Benchmark for RbGd3F10 (P63mc)

Volume. Calculations give 14.63 Å³/atom with r²SCAN. Experiment gives 14.73 Å³/atom (293 K, diffraction).